Computed values

| formula | symmetry | functional | remark | calculated band gap [eV] | measured |
|---|---|---|---|---|---|
| VOsF8 | P-1 | r²SCAN+U | - | 0.6 | - |
| NbLiO3 | Pnma | DFT-PBE | - | 3.2 | NbLiO3 (R3c): optical gap = 3.83 eV (optical absorption) |
| MgIn3 | Pm-3m | DFT-r2SCAN | - | 0.0 | - |
| Tl4GeS4 | Cc | DFT-HSE06 | - | 2.4 | Tl4GeS4 (phase not stated): band gap = 2.1 eV |
| CrAuTl2F6 | Fm-3m | r²SCAN+U | - | 1.5 | - |
| Ho3NSe3 | C2/c | GW (G0W0@r²SCAN) | 4f levels left out | 2.9 | - |
| MgSO4 | Cmcm | DD-r²SCANH | - | 10.5 | - |
| SnSr2S4 | Ama2 | DFT-PBE | - | 2.4 | - |
| Ta2CaLi2O7 | I4/mmm | r²SCAN+rVV10 | - | 2.7 | - |
| bridgmanite (MgSiO3) | - | r²SCAN0 | - | 9.7 | MgSiO3 (enstatite, Pbca): band gap = 8.8 eV (300 K, normal-incidence specular reflectance) |
| ZnRh2Mn | Fm-3m | DFT-r2SCAN | - | 0.0 | - |
| TiPbBa2O6 | Fm-3m | r²SCANh | - | 2.9 | - |
| RhPdKF6 | R3 | DFT-r2SCAN | - | 0.8 | - |
| MgBaSe2 | R-3m | DFT-HSE06 | - | 2.6 | - |
| LiMg2AlSe4 | I-4 | HSEsol | - | 3.6 | - |
| NaGaSi2N4 | Pc | DFT-HSE06 | - | 4.2 | - |
| IrOsTaZr | Pmmm | DFT-PBE | - | 0.0 | - |
| ZnNi9Ta2 | P4/mmm | DFT-r2SCAN | - | 0.0 | - |
| Zr2Cs5I2F11 | I4/mmm | DFT-HSE06 | - | 4.6 | - |
| AlNi2CaO6 | C2 | r²SCAN+rVV10 | - | 0.6 | - |
| MnNi2Be2 | P4/mmm | DFT-r2SCAN | - | 0.0 | - |
| Ru2MgU | Fm-3m | DFT-PBE | - | 0.0 | - |
| ZrCuCsSe3 | Cmcm | DFT-HSE06 | - | 1.0 | - |
| CsBi2F7 | Cmmm | DFT-r2SCAN | - | 3.9 | - |